Calculated properties

Calculations on HfTi4N5 (space group No. 71) with PET-MAD-S 1.6 (machine-learned potential) yield a volume of 10.0 Å³ per atom. With r2SCAN meta-GGA, we obtain for InGaS3 (space group R3c) a volume of 20.2 Å³ per atom. With DFT (PBE), we obtain for rock-salt AgCl (space group No. 225) a volume of 22.2 Å³ per atom. Measurements on AgCl (Fm-3m) find a volume of 21.33 Å³/atom (diffraction). Calculations on half-Heusler ScAuSn (space group F-43m) with PET-OMat-S (machine-learned potential) yield a volume of 23.0 Å³ per atom. Measurements on it find a volume of 22.04 Å³/atom (diffraction).